Simulation summary

## O3-type CrNaO2
PBEsol results
remark: not the ground state
lattice constant a: 2.987 angstrom
c: 15.81 angstrom
lab value: a = 2.972, c = 15.965 Å (O3-type layered, 300 K, hexagonal setting, synchrotron powder XRD)

## ordered InP0.25As0.75 (#35)
PBE results
lattice constant a: 8.679 angstrom
b-axis length: 17.33 angstrom
c: 6.126 angstrom

## anatase-type SnO2 (#141), titanium on the tin site, 1 in every 10 substituted
LDA results
lattice constant a: 3.947 angstrom
c: 10.21 angstrom
mean distance between the dopant and its 6 nearest neighbours: 1.963 angstrom
relative variation of the volume per atom: -1.560 %

## RuScP (#189), hafnium on the scandium site, 11.1% Hf-doped
PBE results
lattice constant a: 6.545 angstrom
c: 3.650 angstrom
mean distance between the dopant and its 11 nearest neighbours: 2.813 angstrom
relative variation of the volume per atom: 0.029 %

## TiMoTe4 (P-6m2), Sc substituting for Mo, 1 in 4
rev-vdW-DF2 results
lattice constant a: 3.684 angstrom
c: 13.62 angstrom
mean distance between the dopant and its 6 nearest neighbours: 2.854 angstrom
relative variation of the volume per atom: 2.199 %

## BiSbSe2Te (#8), sulfur on the selenium site (site 1 of 4), 1 in every 12 substituted
r²SCAN+D3(BJ) results
lattice constant a: 7.224 angstrom
b-axis length: 12.51 angstrom
c: 10.13 angstrom
mean distance between the dopant and its 3 nearest neighbours: 2.726 angstrom
relative variation of the volume per atom: -0.514 %

## SnCaLi (#187)
r2SCAN results
lattice constant a: 4.900 angstrom
c: 10.84 angstrom

## ordered Ba0.5Ca0.5Cd2Sb2 (#10), gallium on the cadmium site (7-fold site), 25% Ga-doped
PBE results
lattice constant a: 7.700 angstrom
b-axis length: 4.954 angstrom
c: 8.179 angstrom
mean distance between the dopant and its 7 nearest neighbours: 3.113 angstrom
relative variation of the volume per atom: -0.855 %

## Sb2SeTe2 (#8)
PBE results
lattice constant a: 21.23 angstrom
b-axis length: 4.241 angstrom
c: 7.324 angstrom
ρ_calc: 5.857 g/cc
mean nearest-neighbour distance: 2.959 angstrom
lattice angle β of the conventional cell: 96.63 degrees

## Ta2CaLi2O7 (#139)
PBEsol results
lattice constant a: 3.923 angstrom
c: 18.18 angstrom
ρ_calc: 6.265 g/cc
mean nearest-neighbour distance: 2.025 angstrom
average distance from Ca to its 12 nearest neighbors: 2.710 angstrom

## ordered PbHf0.5Ti0.5O3 (#25), chlorine on the oxygen site (next to 1 Hf and 1 Ti), 16.7% Cl-doped
PBE results
lattice constant a: 4.046 angstrom
b-axis length: 10.04 angstrom
c: 4.046 angstrom
mean distance between the dopant and its 2 nearest neighbours: 2.875 angstrom
relative variation of the volume per atom: 18.06 %

## Ni2SiO4 (Fd-3m)
PBEsol results
lattice constant a: 8.021 angstrom
lab value: a = 8.042 Å (spinel, X-ray powder diffraction)

## InTe (#140), bromine on the tellurium site, +1% biaxial strain in the (001) plane, 1/16 doping
PBEsol results
lattice constant a: 8.416 angstrom
c: 7.024 angstrom
mean distance between the dopant and its 2 nearest neighbours: 2.795 angstrom
relative variation of the volume per atom: 0.372 %

## α-ZnCl2
PBEsol results
lattice constant a: 5.520 angstrom
c: 10.01 angstrom
ρ_calc: 2.967 g/cc
mean nearest-neighbour distance: 2.267 angstrom
min. internuclear distance: 2.267 angstrom
lab value: a = 5.398, c = 10.33 Å (powder, X-ray diffraction), density 2.91 g/cm³ (α)

## InSc2YN4 (#160)
PBEsol results
lattice constant a: 3.282 angstrom
c: 31.64 angstrom

## SnSi3Ge4 (Amm2)
PBE results
lattice constant a: 4.059 angstrom
b-axis length: 8.140 angstrom
c: 11.53 angstrom
ρ_calc: 4.303 g/cc
mean nearest-neighbour distance: 2.453 angstrom
average distance from Si to its 4 nearest neighbors: 2.458 angstrom

## NaH (Fm-3m), Li substituting for Na, 1 in 16
PBEsol results
lattice constant a: 4.750 angstrom
mean distance between the dopant and its 6 nearest neighbours: 2.253 angstrom
relative variation of the volume per atom: -2.526 %

## ordered Zr0.5Ti0.5N (#166), vanadium on the titanium site, 14.3% V-doped
PBEsol results
lattice constant a: 3.102 angstrom
c: 15.11 angstrom
mean distance between the dopant and its 6 nearest neighbours: 2.145 angstrom
relative variation of the volume per atom: -0.556 %

## ZnNa2Br4 (#62)
PBEsol results
lattice constant a: 14.43 angstrom
b-axis length: 8.525 angstrom
c: 6.699 angstrom
lab value: a = 14.463, b = 8.53, c = 6.766 Å (diffraction, on the paper's own axes)

## Cu3InO2 (#166)
PBEsol results
lattice constant a: 5.743 angstrom
c: 9.727 angstrom

## Ni6FeMn (#225)
PBEsol results
lattice constant a: 7.001 angstrom

## In2Ca (#194), ε_biaxial = -2.4%, strain plane (0001)
PBEsol results
lattice constant a: 4.742 angstrom
c: 7.724 angstrom
lab value: unstrained In2Ca (In2Ca type, P63/mmc): a = 4.895, c = 7.75 Å

## VTiC2 (#123)
PBEsol results
lattice constant a: 2.973 angstrom
c: 4.195 angstrom
ρ_calc: 5.500 g/cc
mean nearest-neighbour distance: 2.097 angstrom
min. internuclear distance: 2.097 angstrom

## SnZnN2 (#187)
PBEsol results
lattice constant a: 3.630 angstrom
c: 4.487 angstrom
ρ_calc: 6.878 g/cc
mean nearest-neighbour distance: 2.096 angstrom
min. internuclear distance: 2.096 angstrom